Simulation summary

Task: estimate the HSE06@PBE result for BiSbSe3 [Pnma] (uniaxially strained by -3% along [010], zero transverse strain).
Answer: calculated smallest direct gap 1.202 eV

Task: estimate the HSE06+SOC result for rhombohedral GeSe [R3m].
Answer: calculated smallest direct gap 0.715 eV
Measurements on GeSe (orthorhombic layered, Pnma) find a smallest direct gap of 1.21 eV (300 K, photoreflectance).

Task: estimate the DFT (r2SCAN) result for ordered Mg0.5Zn0.5O [P3m1].
Answer: calculated smallest direct gap 2.306 eV
Experimentally, Mg0.5Zn0.5O (alloy, P63mc) has a band gap of 4.5 eV (film).

Task: estimate the PBE0 result for ScInAlN3 [P3m1].
Answer: calculated smallest direct gap 4.265 eV

Q: What does HSE06@PBE give for LuTaO4 [P-4m2] (at 5 GPa)?
A: The calculated smallest direct gap is 5.047 eV.

Q: What does DFT-PBE give for Pb4Sn2S4TeSe [Amm2] (+0.5% isotropic strain within the (001) plane)?
A: The calculated smallest direct gap is 0.849 eV.

Task: estimate the RPBE result for Ba2Zr6BCl17 [I4/m].
Answer: calculated smallest direct gap 1.192 eV

Task: estimate the DFT (r2SCAN) result for AlBN2 [R3m] (-2% biaxial strain in the (0001) plane).
Answer: calculated smallest direct gap 4.527 eV

Task: estimate the HSE06@PBE result for Pb5S2Se3 [C2/m].
Answer: calculated smallest direct gap 0.589 eV

Q: What does hybrid DFT (HSE06) give for AgCuCl2 [P-4m2]?
A: The calculated smallest direct gap is 2.692 eV.

Q: What does HSE06@PBE give for CdZnTe2 [R3m] (+1% biaxial strain in the (0001) plane)?
A: The calculated smallest direct gap is 1.317 eV.

Q: What does HSE06@PBE give for Mg6WSeO12 [R-3]?
A: The calculated smallest direct gap is 4.792 eV.